Computed values

When Sc3InN4 (R-3m, #166) is calculated with PBEsol, the unit cell dimension a is 3.207 Å, the unit-cell parameter c is 31.09 Å, the density is 5.499 g/cm^3, the average nearest-neighbor distance is 2.246 Å, the shortest Sc–X distance (X in the first shell) is 2.226 Å and the distance from scandium to the furthest atom in its first coordination sphere is 2.256 Å. When CuAu-ordered InGaSb2 (P-4m2, #115) (ε_[110] = -2%, uniaxial) is calculated with PBEsol, the unit cell dimension a is 4.440 Å, the unit-cell parameter c is 6.366 Å, the density is 5.666 g/cm^3, the average nearest-neighbor distance is 2.701 Å, the shortest Sb–X distance (X in the first shell) is 2.669 Å and the distance from antimony to the furthest atom in its first coordination sphere is 2.797 Å. When ilmenite KSbO3 is calculated with PBE, the unit cell dimension a is 5.480 Å, the unit-cell parameter c is 18.59 Å, the density is 4.304 g/cm^3, the average nearest-neighbor distance is 2.146 Å, the shortest Sb–X distance (X in the first shell) is 2.029 Å and the distance from antimony to the furthest atom in its first coordination sphere is 2.048 Å. As measured, it has a = 5.361, c = 18.211 Å (diffraction). We ran LDA on Ga5Al3As4Sb4 (Cm) (+1% uniaxial strain along [100]) and found that its unit cell dimension a is 28.38 Å, its cell length b is 4.119 Å, its unit-cell parameter c is 7.140 Å, its density is 5.012 g/cm^3, its average nearest-neighbor distance is 2.500 Å and its shortest Sb–X distance (X in the first shell) is 2.561 Å. When 4H-SiC (P = 5 GPa) is calculated with PBE, the unit cell dimension a is 3.071 Å, the unit-cell parameter c is 10.05 Å, the density is 3.244 g/cm^3, the average nearest-neighbor distance is 1.880 Å, the shortest Si–X distance (X in the first shell) is 1.879 Å and the distance from silicon to the furthest atom in its first coordination sphere is 1.890 Å. In the lab, SiC (4-layer polytype, P63mc) at ambient pressure shows a density of 3.2 g/cm³ (ceramic, sintered, mixed 4H/6H, powder with 1.69 wt% O). In the lab, SiC (4H, P63mc) at ambient pressure shows a = 3.073, c = 10.053 Å (300 K, X-ray diffraction). When In3GaTe2Se2 (C2) (+0.75% biaxial strain in the (010) plane) is calculated with PBEsol, the unit cell dimension a is 10.61 Å, the cell length b is 8.122 Å, the unit-cell parameter c is 6.720 Å, the density is 6.123 g/cm^3, the average nearest-neighbor distance is 2.735 Å and the shortest Ga–X distance (X in the first shell) is 2.450 Å. When MgZn (Pm-3m) (at 7.5 GPa) is calculated with PBEsol, the unit cell dimension a is 3.143 Å, the density is 4.799 g/cm^3, the average nearest-neighbor distance is 2.722 Å, the shortest Mg–X distance (X in the first shell) is 2.722 Å, the distance from magnesium to the furthest atom in its first coordination sphere is 2.722 Å and the change in cell volume is -10.06 %. When ZrTiCoSi2 (I-4m2, #119) is calculated with PBE, the unit cell dimension a is 3.802 Å, the unit-cell parameter c is 10.69 Å, the density is 5.465 g/cm^3 and the average nearest-neighbor distance is 2.484 Å.